According to PBEsol, at 300 K with vibrations, Ca3Zn6Ga5 (#71) has an atomic volume at 300 K with phonon contributions (PBEsol) of 18.40 Å3/atom.
According to PBEsol, at 300 K with vibrations, Nb5B3C (#63) has an atomic volume at 300 K with phonon contributions (PBEsol) of 12.16 Å3/atom.
At the PBEsol, at 300 K with vibrations level, LiPd2Ga3 (P-3m1) shows an atomic volume at 300 K with phonon contributions (PBEsol) of 14.48 Å3/atom.
At the PBEsol, at 300 K with vibrations level, TaW (Pm-3m) shows an atomic volume at 300 K with phonon contributions (PBEsol) of 16.59 Å3/atom.
As measured, SrTa2O6 (Pnma) has a volume of 13.12 Å³/atom (diffraction). At the PBEsol, at 300 K with vibrations level, SrTa2O6 (#162) shows an atomic volume at 300 K with phonon contributions (PBEsol) of 14.39 Å3/atom.
According to PBEsol, at 300 K with vibrations, RaZrO3 (#221) has an atomic volume at 300 K with phonon contributions (PBEsol) of 15.15 Å3/atom.
In experiments on ErTaO4 (P2/c), the volume is 12.17 Å³/atom (diffraction). At the PBEsol, at 300 K with vibrations level, ErTaO4 (#141) shows an atomic volume at 300 K with phonon contributions (PBEsol) of 14.21 Å3/atom.
According to PBEsol, at 300 K with vibrations, ZnGaAl2Sb4 (#121) has an atomic volume at 300 K with phonon contributions (PBEsol) of 28.66 Å3/atom.
According to PBEsol, at 300 K with vibrations, LaYB4C4 (#83) has an atomic volume at 300 K with phonon contributions (PBEsol) of 10.80 Å3/atom.
At the PBEsol, at 300 K with vibrations level, La3DyC8 (P4/mmm) shows an atomic volume at 300 K with phonon contributions (PBEsol) of 15.93 Å3/atom.
In the lab, ThCr2B6 (Immm) shows a volume of 9.67 Å³/atom (diffraction). At the PBEsol, at 300 K with vibrations level, ThCr2B6 (#71) shows an atomic volume at 300 K with phonon contributions (PBEsol) of 9.38 Å3/atom.
At the PBEsol, at 300 K with vibrations level, Zr3C2 (#70) shows an atomic volume at 300 K with phonon contributions (PBEsol) of 15.40 Å3/atom.
According to PBEsol, at 300 K with vibrations, Hf2BN (#166) has an atomic volume at 300 K with phonon contributions (PBEsol) of 12.28 Å3/atom.
According to PBEsol, at 300 K with vibrations, CaC6 (#166) has an atomic volume at 300 K with phonon contributions (PBEsol) of 10.39 Å3/atom.
At the PBEsol, at 300 K with vibrations level, Li3DySb2 (#164) shows an atomic volume at 300 K with phonon contributions (PBEsol) of 20.90 Å3/atom.
At the PBEsol, at 300 K with vibrations level, Er2Pd6B (Fm-3m) shows an atomic volume at 300 K with phonon contributions (PBEsol) of 15.67 Å3/atom.
According to PBEsol, at 300 K with vibrations, ErZn2Ga2 (#139) has an atomic volume at 300 K with phonon contributions (PBEsol) of 17.50 Å3/atom.
In the lab, ZrSi (Pnma) shows a volume of 17.41 Å³/atom (diffraction). According to PBEsol, at 300 K with vibrations, alpha-ZrSi (#62) has an atomic volume at 300 K with phonon contributions (PBEsol) of 17.43 Å3/atom.
According to PBEsol, at 300 K with vibrations, Th5Bi3Sb (#193) has an atomic volume at 300 K with phonon contributions (PBEsol) of 29.68 Å3/atom.
According to PBEsol, at 300 K with vibrations, Pd3HgTlSe2 (#166) has an atomic volume at 300 K with phonon contributions (PBEsol) of 20.05 Å3/atom.
At the PBEsol, at 300 K with vibrations level, ScCuAl (#189) shows an atomic volume at 300 K with phonon contributions (PBEsol) of 16.40 Å3/atom.
At the PBEsol, at 300 K with vibrations level, HfTi2O (#65) shows an atomic volume at 300 K with phonon contributions (PBEsol) of 14.30 Å3/atom.
According to PBEsol, at 300 K with vibrations, DyIrSi2 (#63) has an atomic volume at 300 K with phonon contributions (PBEsol) of 17.66 Å3/atom.
At the PBEsol, at 300 K with vibrations level, TaPdPt2 (Pmmn) shows an atomic volume at 300 K with phonon contributions (PBEsol) of 15.31 Å3/atom.
At the PBEsol, at 300 K with vibrations level, Mg3ZrHg5 (#107) shows an atomic volume at 300 K with phonon contributions (PBEsol) of 20.79 Å3/atom.
In experiments on GdRh3B2 (P6/mmm), the volume is 13.11 Å³/atom (diffraction). At the PBEsol, at 300 K with vibrations level, GdRh3B2 (#191) shows an atomic volume at 300 K with phonon contributions (PBEsol) of 13.07 Å3/atom.
According to PBEsol, at 300 K with vibrations, PrRuBN (#129) has an atomic volume at 300 K with phonon contributions (PBEsol) of 13.57 Å3/atom.
According to PBEsol, at 300 K with vibrations, LaTc2Si2B (#123) has an atomic volume at 300 K with phonon contributions (PBEsol) of 15.89 Å3/atom.
According to PBEsol, at 300 K with vibrations, ScZr (#12) has an atomic volume at 300 K with phonon contributions (PBEsol) of 22.91 Å3/atom.
In the lab, Nb3Te4 (P63/m) shows a volume of 25.69 Å³/atom (diffraction). At the PBEsol, at 300 K with vibrations level, Nb3Te4 (P63/m) shows an atomic volume at 300 K with phonon contributions (PBEsol) of 25.49 Å3/atom.
At the PBEsol, at 300 K with vibrations level, Hf3SiN (Cmcm) shows an atomic volume at 300 K with phonon contributions (PBEsol) of 15.65 Å3/atom.
At the PBEsol, at 300 K with vibrations level, TaP (#109) shows an atomic volume at 300 K with phonon contributions (PBEsol) of 15.53 Å3/atom.